Simulation summary

With AM05, we obtain for cubic rubidium manganese trifluoride a net magnetic moment μ of 0.00 Bohr magnetons per atom.
Calculations on Ga₂AlSb₃ [P3m1] with HSE06@PBE yield a theoretical minimum direct band gap of 0.907 eV.
With SCAN, we obtain for PbGe₂C [P3m1] a D(E) averaged from about 0.2 eV below to about 0.2 eV above EF of 0.452 states/eV per atom and a mean Fermi velocity ⟨vF⟩ of 7.350 10⁵ m/s.
With LDA, we obtain for Cs₆OI₄ [R-3c] (remark: doubtful) a hole effective mass (harmonic mean over directions) of 8.890 m_e.
With LDA, we obtain for AgIn [P-6m2] a cell volume per atom of 19.4 A^3/atom.
With PBE+D3(BJ), we obtain for zinc metasilicate [R-3] (fixed ZnGeO₃ cell) a theoretical Eg of 2.44 eV.
Calculations on ZrTiO4 [P21/c] with PBEsol yield an E_form of -3.26 eV per atom. Experiment gives ZrTiO4 (alloy, Pbcn) a formation enthalpy of -2024 kJ/mol (298 K, oxide-melt solution calorimetry).
Calculations on CsRbBr₂ [P4/mmm] (fixed CsRbCl₂ cell) with PBEsol yield a theoretical minimum direct band gap of 4.462 eV.
With PBE, we obtain for an atomically thin sheet of WMo₂S₆ an E_vac − E_CBM of 4.15 eV.
With PBEsol, we obtain for MnGaSe₂Br [P2/m] (remark: not the ground state) a D(E) averaged from about 0.2 eV below to about 0.2 eV above EF of 0.234 states/eV per atom, a DOS spin polarization near EF of 20.45 % and a maximum spin magnetic moment on a single atom of 4.087 μ_B.
With LDA, we obtain for V2O5 [I4/mmm] a D(E) averaged from about 0.2 eV below to about 0.2 eV above EF of 0.295 states/eV per atom.
Calculations on LaLuAl₂O₆ [P-3m1] (at p = 12 GPa) with mBJ yield a hole effective mass (harmonic mean over directions) of 4.164 m_e.
Calculations on WSSe [P-6m2] with GW (G0W0@PBE) (remark: doubtful) yield a theoretical Eg of 1.16 eV. Measurements on WSSe (P3m1) find an optical gap of 1.84 eV (film, 1 layer, photoluminescence band centre).
With PET-OMAD-S+D3(BJ) (machine-learned potential), we obtain for Cd₃AlGaSnO₈ [Cm] ((010) in-plane biaxial strain of -2%) an elastic strain energy of 6.943 meV atom⁻¹ and an average in-plane normal stress (+ tensile, − compressive) of -4.417 GPa.
Calculations on Ti₂CO₂ [I-4m2] (at p = 3 GPa) with PBEsol yield a change in cell volume of -5.830 %.
With PBE, we obtain for Sn₃C₂Ge [P3m1] a density of 6.134 g/cm3, an average nearest-neighbour interatomic distance of 2.288 Å, a lattice parameter a of 3.815 Å, a lattice parameter c of 9.724 Å and an average distance from the Sn site to its first coordination shell of 2.280 Å.
With GFN1-xTB (tight binding), we obtain for Cu4OCl2 [I4/mmm] a cell volume per atom of 15.5 A^3/atom.
With PBEsol, we obtain for Ru₂Ir₂Co [R3m] (uniaxially strained by +1.5% along [0001]) a net magnetic moment μ of 0.28 Bohr magnetons per atom.
Calculations on nickel monoboride [Cmcm] (uniaxially strained by -0.75% along [001]) with PBEsol yield a distance from B to its farthest first-shell neighbor of 1.781 Å and a mean transverse strain ε_trans of 0.265 %.
Calculations on WZrC₂ [R-3m] with LDA yield an E_form of -0.50 eV per atom.
With GW (G0W0@PBE), we obtain for SnGeO₄ [Cmmm] (uniaxially strained by +1.6% along [100]) a theoretical Eg of 1.96 eV.
Calculations on K₅AgS₃ [P-62m] with HSE06@PBE yield a theoretical minimum direct band gap of 2.197 eV.
With RPBE, we obtain for Sr₃CaSi₈ [R32] a cell volume per atom of 23.8 A^3/atom.
With GFN1-xTB (tight binding), we obtain for NbWS₄ [P-6m2] ((0001) in-plane biaxial strain of +0.5%) a D(E) averaged from about 0.2 eV below to about 0.2 eV above EF of 0.751 states/eV per atom, an elastic strain energy of 0.601 meV atom⁻¹ and an average in-plane normal stress (+ tensile, − compressive) of 0.951 GPa.
Calculations on Co₄FePt₃ [I4/mmm] with PBEsol yield a lattice parameter a of 5.249 Å, a lattice parameter c of 7.239 Å, a density of 14.60 g/cm3, an average nearest-neighbour interatomic distance of 2.592 Å, a minimum first-shell distance around Fe of 2.592 Å and a distance from Fe to its farthest first-shell neighbor of 2.625 Å.
With LDA, we obtain for ZrSi₂GeO₈ [P-1] a me* of 0.57 m_e.
With SevenNet-0 (machine-learned potential), we obtain for gray antimony (Sb) ((0001) in-plane biaxial strain of -1%) a cell volume per atom of 31.8 A^3/atom. As measured, unstrained Sb (R-3m) has a volume of 29.99 Å³/atom (78 K, diffraction).
With PBEsol, we obtain for 2H-silver cobalt oxide a lattice parameter a of 2.843 Å, a lattice parameter c of 12.24 Å, a density of 7.706 g/cm3, an average nearest-neighbour interatomic distance of 1.949 Å, a minimum first-shell distance around Co of 1.894 Å and a distance from Co to its farthest first-shell neighbor of 1.894 Å.
With LDA, we obtain for a sheet of SbVS4 a D(E) averaged from about 0.2 eV below to about 0.2 eV above EF of 0.350 states/eV per atom and a maximum spin magnetic moment on a single atom of 0.000 μ_B.
Calculations on NbW₂MoS₈ [P-6m2] with MS2 (remark: doubtful) yield a D(E) averaged from about 0.4 eV below to about 0.4 eV above EF of 0.183 states/eV per atom.
With PBE, we obtain for ScAlBi₂ [R3m] an E_form of -0.05 eV per atom.
With PBE0, we obtain for Cu₂InGaTe₄ [I-4] a theoretical minimum direct band gap of 1.741 eV. In experiments on Cu2InGaTe4 (alloy, I-42d), the band gap is 1.27 eV (film, optical absorption).